Simulation summary

Formula	Space group	System	Theory	Remark	Result	experiment
rhombohedral ScInN2	R-3m	-	GW (G0W0@PBE)	-	calculated smallest direct gap 3.338 eV	-
hexagonal LuCdGe	P63/mmc	in the unit cell of LuAuGe	GGA-PBEsol	-	average nearest-neighbor distance ⟨dNN⟩ 2.713 Å; ⟨dNN⟩ (Cd site, 7-fold coordination) 2.844 Å	-
trigonal TaSi3C4	P3m1	-	GFN1-xTB (tight binding)	-	elastic stiffness c33 367.2 GPa; elastic stiffness c44 63.27 GPa; ν_VRH 0.284; polycrystalline longitudinal elastic wave velocity vl 7.423 km s⁻¹; transverse wave speed cT in a polycrystalline solid 4.080 km s⁻¹; Debye temperature from elastic wave velocities 593.0 K	-
tetragonal Ti2TaRu3	P4/mmm	-	r²SCAN	-	bulk resistivity × MFP, c direction 20.38 10⁻¹⁶ Ω m²; ν_VRH 0.303; polycrystalline longitudinal elastic wave velocity vl 5.973 km s⁻¹; transverse wave speed cT in a polycrystalline solid 3.177 km s⁻¹; Debye temperature from elastic wave velocities 430.2 K	-
hexagonal SiSn	P-6m2	(0001) plane strained biaxially by -1.6%	GGA-PBEsol	-	average volume per atom 26.2 A^3/atom	-
trigonal MgZnSSe	P3m1	(0001) plane strained biaxially by -0.5%	PET-OMat-S (machine-learned potential)	-	average volume per atom 23.3 A^3/atom	-
BeCu	R-3m	-	PET-OMAD-S (machine-learned potential)	-	G_VRH 68.14 GPa; Hill Young's modulus EH 175.4 GPa; elastic stiffness c11 173.9 GPa; elastic stiffness c12 119.2 GPa; elastic stiffness c44 123.4 GPa; ν_VRH 0.287	-
rhombohedral InAlO3	R3m	(0001) plane strained biaxially by -1.5%	rSCAN	-	total energy per atom referenced to zero strain 6.562 meV atom⁻¹; mean in-plane stress σ∥ (positive = tensile) -6.123 GPa	-
tetragonal Sc2AlIn5	I4/mmm	-	GGA-PBEsol	-	electronic density of states near the Fermi level (within about 0.4 eV) 0.441 states/eV per atom; G_VRH 33.37 GPa; Hill Young's modulus EH 86.31 GPa; Γ-point frequency of the computational cell's topmost phonon branch 221.7 1/cm; mixing enthalpy with respect to Pm-3m ScAl3 and Pm-3m ScIn3 31.68 meV atom⁻¹; ν_VRH 0.293	-
cubic Pb	Fm-3m	-	GGA-PBEsol	-	average volume per atom 30.1 A^3/atom	volume 30.32 Å³/atom (diffraction)
zinc-blende ZnS	F-43m	-2.4% uniaxial strain along [111], other dimensions held	PBE+D3(BJ)	-	total energy per atom referenced to zero strain 4.249 meV atom⁻¹; uniaxial stress σ (positive in tension) -3.008 GPa	-
L10 PdPt	-	-	GGA-PBE	-	average volume per atom 15.4 A^3/atom	-
Sr2NH	R-3m	-1.2% uniaxial strain along [11-20]	PBE+D4	-	calculated energy gap 1.72 eV	-
cubic Li2PdSb	F-43m	-	DFT-LDA	without LO-TO splitting	highest optical phonon frequency at Γ 374 1/cm	-
Nb	-	-	MS2	-	electronic density of states near the Fermi level (within about 0.2 eV) 1.528 states/eV per atom; average vF 5.561 10⁵ m/s	-
rhombohedral LiHF2	R-3m	-	HSE06@PBE	-	calculated smallest direct gap 10.56 eV	-